Task: estimate the r²SCAN result for AlV3Nb2 (R-3m) (+2.4% biaxial strain in the (11-20) plane, other dimensions held) (remark: without LO-TO splitting).
Answer: highest optical phonon frequency at Γ 414 cm^-1

Task: estimate the PBEsol result for Pd2MgCa2 (Immm) (+2.4% biaxial strain in the (001) plane, other dimensions held).
Answer: minimum optical phonon frequency ω_min at the Γ point (imaginary modes negative) 93.95 cm^-1

Q: What does r²SCAN give for AlGa5InSb7 (R3m) (remark: without LO-TO splitting)?
A: The highest optical phonon frequency at Γ is 322 cm^-1.

In experiments on unstrained ZnO (P63mc), the volume is 11.90 Å³/atom (293 K, diffraction).
Task: estimate the Tersoff (force field) result for zinc oxide (F-43m) (-0.8% uniaxial strain along [110]).
Answer: volume per atom 11.8 Å³/atom

Q: What does r²SCAN give for Ga3NAs2 (P3m1) (+1.2% biaxial strain in the (10-10) plane)?
A: The c-axis lattice parameter is 9.339 Å, the crystal density is 5.416 g/cm3, the mean distance to the closest neighbouring atom is 2.201 Å, the shortest Ga nearest-neighbour distance is 1.951 Å, the maximum first-shell Ga–neighbour separation r_max is 2.466 Å and the lattice strain perpendicular to the (10-10) planes is -0.995 %.

Task: estimate the rVV10 result for F (P21/c) (remark: doubtful).
Answer: volume per atom 14.0 Å³/atom

Task: estimate the rVV10 result for Mg2BrI3 (Pm).
Answer: volume per atom 32.9 Å³/atom

Q: What does PET-MAD-S 1.6+D3(BJ) (machine-learned potential) give for Ta2ScLaO8 (C2) (-3% biaxial strain in the (100) plane)?
A: The energy difference ΔE with respect to the unstrained lattice is 21.88 meV atom⁻¹ and the average in-plane stress (tensile positive) is -10.10 GPa.

Task: estimate the r²SCAN result for GaGeSb2 (R-3m).
Answer: calculated E_gap 0.00 eV

Q: What does HSE06 give for Pt5Rh (Cmmm) (+1.5% biaxial strain in the (010) plane)?
A: The calculated E_gap is 0.00 eV.

In experiments on unstrained HgSe (F-43m), the band gap is 0.0 eV (zero-gap material).
Q: What does BEEF-vdW give for zinc-blende HgSe (F-43m) (+2% biaxial strain in the (110) plane, other dimensions held)?
A: The calculated E_gap is 0.00 eV.

Task: estimate the AM05 result for K3LiS2 (P-4m2).
Answer: volume per atom 29.7 Å³/atom

Task: estimate the BEEF-vdW result for In3PtLa (I4mm).
Answer: bulk modulus K 62 GPa

Q: What does HISS give for TiHg2Se2S2 (Fmm2)?
A: The volume per atom is 27.2 Å³/atom.

Task: estimate the optB88-vdW result for AlW2Ti3 (P4/mmm).
Answer: calculated E_gap 0.00 eV

Q: What does PBEsol give for lithium stannate (C2/c)?
A: The average high-frequency dielectric constant is 3.408 and the directionally averaged long-wavelength refractive index is 1.846.